First-principles data

We ran GGA-PBEsol on Ir₂Cu (space group I4/mmm, #139) and found that its stiffness matrix element C13 is 205.4 GPa, its stiffness matrix element C33 is 327.7 GPa, its stiffness matrix element C44 is 148.5 GPa, its direction-averaged Drude plasma frequency is 5.914 eV, its basal-plane Drude plasma energy ħω_p is 5.843 eV and its bare c-axis plasma frequency ω_p,c is 6.054 eV.
We ran GGA-PBEsol on Cs₂YbCl₄ (space group I4/mmm, #139) and found that its calculated E_g^dir is 0.568 eV.
We ran PBE0 on zinc-blende CdSe (space group F-43m) (+1% biaxial strain in the (110) plane) and found that its calculated E_g^dir is 1.801 eV. Experiment gives unstrained CdSe (zincblende, F-43m) a band gap of 1.7 eV (300 K).
We ran LDA on In₃SbSe₂ (space group I4/mmm, #139) and found that its lowest Γ-point phonon frequency excluding acoustic modes (imaginary reported as negative) is 32.16 cm^-1.
We ran PET-OMat-S (machine-learned potential) on Zr₂TaSi₂ (space group P4/mbm, #127) and found that its G_VRH is 95.63 GPa, its Hill Young's modulus E_H is 237.4 GPa, its stiffness matrix element C11 is 292.6 GPa, its stiffness matrix element C12 is 93.29 GPa, its stiffness matrix element C13 is 98.10 GPa and its stiffness matrix element C33 is 222.5 GPa.
We ran GGA-PBEsol on TaW3 (space group P4/mmm) and found that its density of states within about 0.2 eV of the Fermi energy is 0.365 states/eV per atom and its avg. Fermi velocity v_F is 7.878 10⁵ m/s.
When Hf₃V₂CN₄ (space group P3m1, #156) is calculated with HSE, the calculated band gap is 0.0 eV.
When Mg₅ZnS₃Se₃ (space group R3, #146) is calculated with GGA-PBEsol, the calculated band gap is 2.4 eV.
We ran r²SCAN on Zr₄N (space group Cmmm, #65) (remark: without LO-TO splitting) and found that its maximum zone-center phonon frequency (no LO-TO splitting) is 508 cm^-1.
When Sr₂AgAu₃Al₆ (space group P6̄m2, #187) is calculated with GGA-PBEsol, the density of states within about 0.4 eV of the Fermi energy is 0.327 states/eV per atom, the G_VRH is 46.12 GPa, the Hill Young's modulus E_H is 117.2 GPa, the highest phonon frequency at q = 0 for the cell used in the calculation is 369.6 cm^-1, the E_mix (ref. SrAg₂Al₃ and SrAu₂Al₃, both P6/mmm) is -1.08 meV per atom and the polycrystalline Poisson's ratio ν (Hill average) is 0.270.
When AgGaSe₂ (space group P4₂/m, #84) (fixed AuGaSe₂ cell) is calculated with LDA, the calculated E_g^dir is 2.301 eV. Experimentally, unstrained AgGaSe2 (I-42d) has a band gap of 1.7 eV (optical absorption edge).
We ran GGA-PBEsol on Mg₂SnSiAs₄ (space group I4̄, #82) (fixed Cd₂SnSiAs₄ cell) and found that its calculated band gap is 1.0 eV.